{"compound": "GeSSe", "space_group": "#156", "method": "PET-MAD-S 1.6+D3(BJ) (machine-learned potential)", "elastic constant C44 [GPa]": 8.40}
{"compound": "face-centered cubic Ir", "method": "GFN1-xTB (tight binding)", "bulk modulus [GPa]": 211, "expt.": "bulk modulus = 373 GPa (fcc, 298 K, from single-crystal elastic constants)"}
{"compound": "Mn2CoNiSb2", "space_group": "R3m", "system": "+0.8% biaxial strain in the (11-20) plane", "method": "DFT-PBE", "net magnetic moment [μB/atom]": 1.17}
{"compound": "InBiSTe2", "system": "2D slab", "method": "DFT-PBEsol", "remark": "doubtful", "ionization energy [eV]": 5.45}
{"compound": "Mg2TiSnO6", "space_group": "R3", "system": "-2.4% biaxial strain in the (10-10) plane", "method": "LDA+U", "mean electron effective mass [m_e]": 0.68}
{"compound": "Al5InN6", "space_group": "#123", "method": "DFT (LDA)", "formation energy [eV/atom]": -1.24}
{"compound": "LaYAl2O6", "space_group": "R32", "system": "-0.8% biaxial strain in the (0001) plane", "method": "HSE06@PBE", "computed smallest direct gap [eV]": 6.708}
{"compound": "delafossite LaCuO2", "method": "PET-OMAD-S (machine-learned potential)", "volume [Å³/atom]": 18.0, "expt.": "volume = 18.10 Å³/atom (diffraction)"}
{"compound": "elpasolite (K2NaAlF6)", "system": "+0.75% biaxial strain parallel to (111)", "method": "DFT-PBE", "mean electron effective mass [m_e]": 0.54}
{"compound": "ordered Ge0.25Si0.75O2", "space_group": "#81", "system": "+3% [100] uniaxial strain", "method": "DFT-PBE", "computed smallest direct gap [eV]": 5.150}
{"compound": "Pt4Ga7Al", "space_group": "Amm2", "method": "rSCAN", "density of states within about 0.4 eV of the Fermi level [states/eV per atom]": 0.371}
{"compound": "FeNiB", "space_group": "#46", "system": "at p = 16 GPa", "method": "DFT (LDA)", "computed band gap [eV]": 0.00}